Calculations on BaSrPdAg [Amm2] (-2% biaxial strain in the (001) plane) with PET-OMat-S (machine-learned potential) yield an atomic volume of 31 Å³/atom.
With DFT-HSE06, we obtain for KPH2 [Imm2] an atomic volume of 21 Å³/atom.
With MS1, we obtain for SnZr4C2Se [P-6m2] a density of states N(E) averaged over approximately E_F ± 0.2 eV of 0.353 states/eV per atom.
Calculations on In2BiSbTe6 [Cm] with rVV10 (remark: without LO-TO splitting) yield a highest optical phonon frequency at Γ of 148 cm^-1.
With MS-PBEl, we obtain for InLu2Se [R-3m] (on the lattice of Sc2InSe) a density of states N(E) averaged over approximately E_F ± 0.2 eV of 0.407 states/eV per atom and an average band velocity magnitude at E_F of 5.590 10⁵ m/s.
Calculations on AlInAg2Te4 [I-4] with rVV10 yield a calculated band gap E_g of 0.5 eV.
With DFT-PBEsol, we obtain for InZr2C [R3m] an atomic volume of 18 Å³/atom.
With B3LYP, we obtain for Al2NP [Pmc21] (-4.5% uniaxial strain along [010]) a calculated band gap E_g of 2.3 eV.
With DFT-r2SCAN, we obtain for W2SrBa2O9 [R-3m] (+1.12% shear strain between [1-100] and [0001]) a min. optical phonon freq. at Γ (imag. as negative) of -27.74 cm^-1, an average high-frequency dielectric constant of 4.452 and a polarization-averaged long-wavelength refractive index of 2.110.
With DFT-PBEsol, we obtain for Ag3Cd2 [Immm] (-1.5% uniaxial strain along [001]) a min. optical phonon freq. at Γ (imag. as negative) of 52.31 cm^-1.
Calculations on Co2N [Pnnm] (+2.4% biaxial strain in the (001) plane) with DFT-r2SCAN yield an atomic volume of 9 Å³/atom. Experimentally, unstrained Co2N (Pnnm) has a volume of 9.52 Å³/atom (diffraction).
Calculations on SnSrO3 [Cmcm] (+1.6% uniaxial strain along [100], other dimensions held) with DFT-HSE06 yield a calculated band gap E_g of 3.9 eV. As measured, unstrained SnSrO3 (perovskite, Pnma) has an optical gap of 4.06 eV.
Calculations on HgNa2Se2 [I4/mmm] (+1.6% biaxial strain in the (001) plane, other dimensions held) with MN15 yield a calculated E_g^dir of 3.645 eV.
With DFT-r2SCAN, we obtain for Al3In3NP5 [P3m1] (+1.5% uniaxial strain along [1-100], other dimensions held) (remark: without LO-TO splitting) a highest optical phonon frequency at Γ of 518 cm^-1.
With DFT (LDA), we obtain for BaCaW2O8 [I-4] a formation enthalpy of -3.0 eV/atom.
Calculations on Zn2Rh2CaB [P4/mmm] with PET-OMat-S (machine-learned potential) yield a compression modulus of 109 GPa.
Calculations on cubic MgRbCl3 (+1% biaxial strain in the (110) plane, other dimensions held) with DFT-r2SCAN yield an E_strain of 1.330 meV per atom and a direction-averaged in-plane stress σ_ip (positive for tension) of 0.825 GPa.
With DFT-PBEsol, we obtain for ordered Mg0.5Cd0.5Se [I-42d] an atomic volume of 27 Å³/atom.
With DFT-PBEsol, we obtain for AlW3Nb2 [R-3m] a compression modulus of 231 GPa.
With DFT-PBEsol, we obtain for InAuSc2 [P4/mmm] (remark: doubtful) an average band velocity magnitude at E_F of 3.178 10⁵ m/s.
Calculations on Ni2Mo3 [C2/m] with DFT-PBEsol yield a θ_D from the mean sound velocity of 452.5 K.
With HISS, we obtain for Pt2RhSc [P4/mmm] (-2% uniaxial strain along [100]) a calculated band gap E_g of 0.0 eV.
With DFT-r2SCAN, we obtain for Te [P3121] (-1% uniaxial strain along [0001]) an E_strain of 0.419 meV per atom and a σ (uniaxial, tension positive) of -0.373 GPa.
With DFT-r2SCAN, we obtain for AlGa5P6 [P31m] a mass per unit volume of 3.825 g/cm³, a ⟨d_NN⟩ of 2.360 Å, a unit-cell parameter a of 6.662 Å, a c of 6.341 Å and a ⟨d⟩ from the P site to its 4 NNs of 2.363 Å.